Computed values

crystal & symmetry & case & method & remark & result & observed \\
\hline
Al3GaAs3Sb & R3m, rhombohedral & - & DFT (LDA) & without LO-TO splitting & highest phonon wavenumber at q = 0 (without LO–TO splitting) 379 cm⁻¹ & - \\
wurtzite CdTe & P6_3mc, hexagonal & +3% biaxial strain parallel to (0001) & DFT-PBE & - & electron band mass 0.05 m₀ & unstrained CdTe (zincblende, F-43m): electron mass = 0.1 m_e \\
NiPtFeW & P4mm, tetragonal & - & DFT-PBE & - & magnetization M 0.84 μ_B/atom & - \\
AlNbHf3Si3 & Pm, monoclinic & - & DFT (LDA) & - & DOS near EF (about ±0.2 eV) 0.243 states/eV per atom & - \\
wurtzite ZnS & - & +2% biaxial strain parallel to (0001) & HSE06@PBE & - & calculated energy gap 3.06 eV & unstrained ZnS (2H, P63mc): band gap = 3.91 eV (2 K, gap at Gamma) \\
WN & P-6m2, hexagonal & in the unit cell of TaN & rev-vdW-DF2 & without LO-TO splitting & highest phonon wavenumber at q = 0 (without LO–TO splitting) 423 cm⁻¹ & - \\
TiYO3 & Pm-3m, cubic & in the unit cell of YAlO3 & DFT-PBEsol & - & DOS near EF (about ±0.2 eV) 0.302 states/eV per atom & - \\
TiGe & F-43m, cubic & - & DFT (r2SCAN) & - & V/N 24.7 Å3/atom & - \\
Al4PAs3 & Pc, monoclinic & - & r²SCAN+rVV10 & - & harmonic mean of the directional hole effective masses 0.289 m₀ & - \\
Zn2CdMgO4 & P3m1, trigonal & -1.5% biaxial strain parallel to (0001) & DFT-PBEsol & - & unit cell dimension a 3.266 Å; c-axis length 10.98 Å; theoretical density 5.427 g cm⁻³; average nearest-neighbor distance 1.984 Å; d_min(Cd–first shell) 2.145 Å; longest center-to-vertex distance in the Cd coordination polyhedron 2.201 Å & - \\
NiClBr & - & two-dimensional (2D) nanosheet & hybrid DFT (HSE06) & - & magnetization M 0.67 μ_B/atom & - \\
InCdLa6C2 & P4/mmm, tetragonal & - & SevenNet-0 (machine-learned potential) & - & V/N 28.8 Å3/atom & - \\
Ni2Ta2O7 & Ima2 & - & PBE+U & - & maximum site-projected spin moment 1.800 μB & - \\
Co & Fm-3m, cubic & - & DFT-PBE & - & C12 181.3 GPa; C44 148.6 GPa; maximum site-projected spin moment 1.648 μB; VRH Poisson's ratio 0.301; longitudinal wave velocity of the polycrystalline aggregate 6.267 km s⁻¹; shear sound speed (polycrystalline) 3.346 km s⁻¹ & C12 = 160 GPa (298 K), C44 = 92 GPa (298 K), Poisson's ratio = 0.337 (β (fcc), 298 K); Co (P63/mmc): longitudinal speed of sound = 5.73 km/s (polycrystal), transverse speed of sound = 3.1 km/s (293 K); Co (cubic close-packed (fcc), nanocrystalline, Fm-3m): ordered moment = 1.8 μB (film, 21.6 nm, for Co, 300 K, SQUID magnetometry) \\
AlCu & Pm-3m, cubic & - & DFT-PBEsol & - & DOS near EF (about ±0.2 eV) 0.323 states/eV per atom; average Fermi velocity 8.491 10⁵ m/s; C11 121.1 GPa; C12 131.1 GPa; C44 52.61 GPa & - \\
Sn2ZrGeSi2N8 & Pm, monoclinic & -1.5% [001] uniaxial strain & MACE-MPA-0 (machine-learned potential) & - & V/N 14.1 Å3/atom & - \\
CsCdI2Br & Pmmm & +2.4% uniaxial strain along [010] & DFT (LDA) & without LO-TO splitting & highest phonon wavenumber at q = 0 (without LO–TO splitting) 139 cm⁻¹ & - \\
antifluorite Li2Te & - & - & DFT-PBEsol & - & V/N 22.3 Å3/atom & volume = 22.93 Å³/atom (diffraction) \\
Pd2Pt2GeSi3 & Pm, monoclinic & -2% biaxial strain parallel to (001) & PET-OMAD-S (machine-learned potential) & - & V/N 14.8 Å3/atom & - \\
W2NbS3Se3 & - & two-dimensional (2D) nanosheet & DFT (r2SCAN) & - & DOS near EF (about ±0.2 eV) 0.365 states/eV per atom & - \\
ZrGeSi2O8 & P3 & - & MACE-MPA-0 (machine-learned potential) & - & V/N 19.0 Å3/atom & - \\
Ti4C3N & R-3m & - & DFT-PBE & - & DOS near EF (about ±0.2 eV) 0.211 states/eV per atom & - \\
GaTlPAs & R3m, rhombohedral & - & DFT-PBE & - & V/N 26.1 Å3/atom & - \\
3C-Ag & - & - & DFT-PBE & - & compression modulus 93 GPa & bulk modulus = 103.8 GPa (300 K, adiabatic) \\
TlI & - & sheet & DFT-PBEsol & - & ionisation energy 5.12 eV & - \\
ZrGeSiO6 & P2 & - & DFT-PBE & - & electron band mass 0.79 m₀ & - \\
Ge2Si & C2/m, monoclinic & +0.5% biaxial strain parallel to (001) & DFT-PBE & - & lowest ω_opt(Γ) (< 0 if imaginary) 86.46 cm⁻¹ & - \\
ZrSiC2 & P3m1 & - & HSEsol & - & calculated Eg (direct) 1.263 eV & - \\
PtFe3Na3O8 & R-3m, rhombohedral & - & DFT-PBE & not the ground state; doubtful: the cells may be in different spin or electronic states, so their differences needn't come from the stated change & V/N 11.8 Å3/atom & - \\
Sn3S4Se2 & P-3m1, trigonal & - & hybrid DFT (HSE06) & - & calculated energy gap 1.40 eV & - \\
Al10W3NbTi2 & P4mm, tetragonal & - & DFT (LDA) & - & DOS near EF (about ±0.4 eV) 0.504 states/eV per atom & - \\
zinc blende BeO & - & - & HSE06@PBE & - & calculated Eg (direct) 9.458 eV & BeO (wurtzite, P63mc): band gap = 10.6 eV \\